Simulation summary

SevenNet-0 (machine-learned potential) gives AgAuSn8 (C222) a formation enthalpy of -0.05 eV atom⁻¹.

GLLB-SC gives ordered ZnSe0.125Te0.875 (P3m1, no. 156) ((10-10) in-plane biaxial strain of -1%) a calculated minimum direct band gap of 1.281 eV.

DFT (r2SCAN) predicts that spinel magnesium orthogermanate ((001) in-plane biaxial strain of +1%) (remark: without LO-TO splitting) has a highest optical phonon frequency at Γ of 760 cm⁻¹. When unstrained Mg2GeO4 (Fd-3m) is measured, the highest zone-centre phonon is 777 cm⁻¹ (powder, Raman).

DFT (r2SCAN) predicts that NiMo3Se8 (R-3, no. 148) (remark: doubtful) has a mass density of 6.781 g/cc, a ⟨d_NN⟩ of 2.571 Å, a lattice parameter a of 8.793 Å, a unit-cell edge length c of 10.73 Å and a ⟨d⟩ from the Ni site to its 6 NNs of 2.577 Å.

DFT (PBEsol) predicts that ordered Zn1.5Cd0.5OS (C2, no. 5) has an atomic volume of 16.1 A^3/atom.

MACE-MPA-0 (machine-learned potential) gives BaInAu2Zn (I-4m2, no. 119) a modulus of rigidity (Hill average) of 15.56 GPa, an E_VRH of 42.14 GPa, a C11 of 63.30 GPa, a C12 of 34.19 GPa, a C13 of 43.77 GPa and a C33 of 67.51 GPa.

HSEsol predicts that MgCd3SeTe3 (P3m1) has an atomic volume of 32.2 A^3/atom.

hybrid DFT (HSE06) gives rubidium niobate (RbNbO3) (R3m, no. 160) (cell parameters taken from KNbO3) a calculated energy band gap of 3.43 eV.

AM05 gives YNbN2 (P63/mmc) an atomic volume of 11.9 A^3/atom.

mBEEF predicts that RbMgAgTe2 (I-4m2, no. 119) (under uniaxial strain of -0.5% in the [001] direction) has a calculated minimum direct band gap of 2.175 eV.

r²SCAN+SOC predicts that ordered BaRh2GeAs0.5P0.5 (Amm2, no. 38) has a density of electronic states g(E) within roughly 0.4 eV on either side of the Fermi level of 0.442 states/eV per atom and a ΔE_mix vs. I4mm BaRh2GeP and I4mm BaRh2GeAs of 1.587 meV/atom.

PET-OMAD-S (machine-learned potential) predicts that Cs3Rb5S4 (Pm) has an incompressibility of 14 GPa.

SevenNet-l3i5 (machine-learned potential) gives YScCd (I4mm, no. 107) an incompressibility of 42 GPa.

RPA@r²SCAN predicts that Ta2Nb2Pt (Cm, no. 8) has a ΔE_mix vs. C2/m Nb4Pt and C2/m Ta4Pt of 1.954 meV/atom.

r²SCAN+rVV10 gives manganese ditelluride (MnTe2) (P-3m1, no. 164) a magnetic moment per atom of 1.05 Bohr magnetons per atom.

DFT-LDA gives TaNb2Au6Ga3 (Cmmm, no. 65) a density of electronic states g(E) within roughly 0.4 eV on either side of the Fermi level of 0.532 states/eV per atom.